Simulation summary

With MS2, we obtain for Mg₃N₂ (space group R3̄c) a calculated direct band gap of 1.475 eV. In experiments on Mg3N2 (anti-bixbyite, Ia-3), the band gap is 2.8 eV.

With WC, we obtain for alpha-AgGaO2 (space group R-3m) (+2.25% shear strain between [1-100] and [11-20]) a calculated direct band gap of 1.659 eV. Experiment gives unstrained AgGaO2 (Pna21) a band gap of 2.2 eV (powder).

With DFT-HSE06, we obtain for BaNiO₃ (space group P6₃mc) (uniaxially strained by -3% along [112̄0]) a calculated direct band gap of 3.087 eV.

With B3PW91, we obtain for KMgPCl₆ (space group P312) a calculated direct band gap of 4.523 eV.

With MN12-SX, we obtain for VIrSi (space group F4̄3m) a calculated direct band gap of 2.012 eV.

With DFT-HSE06, we obtain for YSF (space group Pnma) (biaxial ε_∥ = -3%, (001) plane) a calculated direct band gap of 4.487 eV.

With RS-DDH, we obtain for HfPb2SiO8 (space group I-4m2) (on the lattice of HfSn2SiO8) a calculated direct band gap of 3.725 eV.

With DFT-PBEsol, we obtain for RbTlPdF₃Br (space group Pm) (biaxial ε_∥ = +1%, (001) plane) a calculated direct band gap of 1.413 eV.

Calculations on Cs₂PtCl₆ (space group Fm3̄m) with DFT (LDA) yield a calculated direct band gap of 1.738 eV. Experimentally, it has an optical gap of 2.16 eV (powder).

Calculations on CuIn₄AlSe₈ (space group P4̄2m) with PBEsol+U yield a calculated direct band gap of 0.530 eV.

With DFT-r2SCAN, we obtain for SrPbNb₂O₈ (space group C2/m) a calculated direct band gap of 3.295 eV.

With HSE03, we obtain for CaSe2 (space group C2/m) a calculated direct band gap of 0.726 eV.

Calculations on Sr₂Ge (space group Fm3̄m) (uniaxially strained by -0.5% along [111]) with MGGAC yield a calculated direct band gap of 0.771 eV.

With optB86b-vdW, we obtain for monoclinic WO₃ (space group P2₁/c) (uniaxially strained by -3% along [100]) a calculated direct band gap of 2.036 eV. In the lab, unstrained WO3 (P21/c) shows a smallest direct gap of 3.5 eV (direct optical gap, photoelectrochemical).

Calculations on BiNbO4 (space group I41/amd) with MS1 yield a calculated direct band gap of 3.527 eV. As measured, BiNbO4 (P-1) has an optical gap of 3.36 eV (at an unstated temperature, by diffuse reflectance, on a polycrystal).

Calculations on NaIn2GaI4 (space group P2/m) (-1.5% uniaxial strain along [001]) with DFT-HSE06 yield a calculated direct band gap of 1.919 eV.